Calculated properties

With r²SCAN+D3(BJ), we obtain for Sc3In3Al2N8 (P2/m) (remark: doubtful) a hole effective mass mh* harmonically averaged over directions of 0.607 m0.
With PBEsol+DMFT, we obtain for ZrRuAg2 (P4/mmm) a calculated E_gap of 0.00 eV.
Calculations on HgCN2 (R-3m) (in the CdCN2 lattice) with HSE06 yield a calculated minimum direct band gap of 2.407 eV.
Calculations on SnGe2N4 (Imma) (biaxial ε∥ = +1.5%, (010) plane) with r²SCAN yield an atomic volume of 11.3 A^3/atom.
Calculations on AgCu5 (P4/mmm) with WC yield an electronic DOS in a window of about ±0.2 eV centered on the Fermi energy of 0.294 states/eV per atom.
Calculations on CaMg2PdPt (Cmcm) with PET-OMat-S (machine-learned potential) yield an aggregate shear-wave velocity VS of 1.873 km/s and a Debye temperature (elastic) of 226.8 K.
In experiments on Sb2Te (P-3m1), the highest zone-centre phonon is 162 cm⁻¹ (film, Raman at room temperature). Calculations on delta-Sb2Te (-1.6% [1-100] uniaxial strain) with rVV10 (remark: without LO-TO splitting) yield a top zone-centre optical mode of 164 cm^-1.
With GFN1-xTB (tight binding), we obtain for SiC (P4_2/mnm) (biaxial ε∥ = +0.8%, (001) plane) a strain energy of 1.776 meV atom⁻¹ and an avg. in-plane stress (+ = tension) of 2.977 GPa.
With HSE06, we obtain for LiYS2 (P4/mmm) a unit cell dimension a of 3.901 angstrom, a c lattice constant of 5.281 angstrom, a density of 3.305 g/cm^3 and an average nearest-neighbor distance ⟨dNN⟩ of 2.640 angstrom.
Calculations on Sr3Al (P4/mmm) with PBEsol yield a single-crystal elastic constant C13 of 13.54 GPa, a single-crystal elastic constant C33 of 23.77 GPa, a single-crystal elastic constant C44 of 13.62 GPa, a direction-averaged Drude plasma frequency of 2.992 eV, an ωp (basal plane) of 3.001 eV and a c-axis unscreened plasma energy of 2.975 eV.
In the lab, SrO (Fm-3m) at ambient pressure shows an electron mass of 0.77 m_e (polaron, Hall mobility). With LDA (VWN), we obtain for rock-salt SrO (P = 12 GPa) a conduction-band effective mass of 0.47 m0.
Calculations on LiMg3Ge8 (R-3m) with vdW-DF2 yield an electronic DOS in a window of about ±0.4 eV centered on the Fermi energy of 0.205 states/eV per atom.
With r²SCAN+SOC, we obtain for RhNiZn2 (Fm-3m) an electronic DOS in a window of about ±0.2 eV centered on the Fermi energy of 0.345 states/eV per atom.
With PBEsol, we obtain for Ru (+1.5% [0001] uniaxial strain) (remark: doubtful) a strain energy of 5.175 meV atom⁻¹.
With r²SCAN, we obtain for LuTi2Ga4 (I4/mmm) (+3.6% [001] uniaxial strain) an atomic volume of 17.5 A^3/atom.
Calculations on CsBeAs (P-6m2) with r²SCAN+rVV10 yield a conduction-band effective mass of 0.35 m0.
With LDA, we obtain for HfTaNb (I4mm) a ΔEf of 0.04 eV atom⁻¹.
Calculations on NbSi2C3 (I-4m2) with PBEsol yield a minimum optical phonon frequency ω_min at the Γ point (imaginary modes negative) of 160.1 cm^-1, a phonon-limited in-plane resistivity ρab at 300 K of 73.89 μΩ cm, a phonon-limited electrical resistivity ρc at 300 K of 210.3 μΩ cm, an electron-phonon coupling constant λ of 1.006 and a mean free path of electrons at 300 K of 1.981 nm.
With HSE06, we obtain for Zn4SSe2Te (Cmmm) a minimum optical phonon frequency ω_min at the Γ point (imaginary modes negative) of -97.90 cm^-1.
With r²SCAN, we obtain for K2Na2MgZn3P4 (Fmm2) (+2% uniaxial strain along [100]) a minimum optical phonon frequency ω_min at the Γ point (imaginary modes negative) of 93.52 cm^-1.
With PBEsol, we obtain for Hf3IrAl3Si2 (P-62m) a ΔEf of -0.74 eV atom⁻¹.
With r²SCAN+rVV10, we obtain for Co2AgSn4 (R-3m) an electronic DOS in a window of about ±0.2 eV centered on the Fermi energy of 0.497 states/eV per atom.
With MACE-MPA-0 (machine-learned potential), we obtain for TaMoAu2 (Pmmm) a minimum optical phonon frequency ω_min at the Γ point (imaginary modes negative) of 72.72 cm^-1.
Calculations on Ba2ZrSnO6 (Fm-3m) (P = 4 GPa) with PBEsol yield an atomic volume of 14.0 A^3/atom.
With SevenNet-0 (machine-learned potential), we obtain for Mo3Cr (Immm) (biaxial ε∥ = -1%, (001) plane) a strain energy of 1.587 meV atom⁻¹ and an avg. in-plane stress (+ = tension) of -1.572 GPa.
With r²SCAN, we obtain for Rb2HOBr (P2_1/m) (+0.5% [001] uniaxial strain) a d_max from Br to its first coordination shell of 3.924 angstrom and a mean strain normal to the load axis of -0.158 %.
Calculations on Sc7In (Fm-3m) with AM05 yield a minimum optical phonon frequency ω_min at the Γ point (imaginary modes negative) of 89.61 cm^-1.
With r²SCAN, we obtain for CrRh2 (Immm) (remark: not the ground state; doubtful) a mean Fermi speed of 3.416 10⁵ m/s.
Calculations on Mg2AgZn2Hg (C2/m) with r²SCAN yield an atomic volume of 18.2 A^3/atom.
Calculations on fluorite-type CoSi2 (Fm-3m) with optB88-vdW (remark: without LO-TO splitting) yield a top zone-centre optical mode of 321 cm^-1.
Calculations on Co4Al3Sn (P4/mmm) (in the Co4Al3Ge lattice) with r²SCAN yield an electronic DOS in a window of about ±0.2 eV centered on the Fermi energy of 0.310 states/eV per atom, a DOS spin polarization near EF of 51.21 % and a largest atomic spin magnetic moment of 0.787 Bohr magnetons.
With PBEsol, we obtain for Zr2SiGeO8 (I-4m2) a static relative permittivity of 14.2.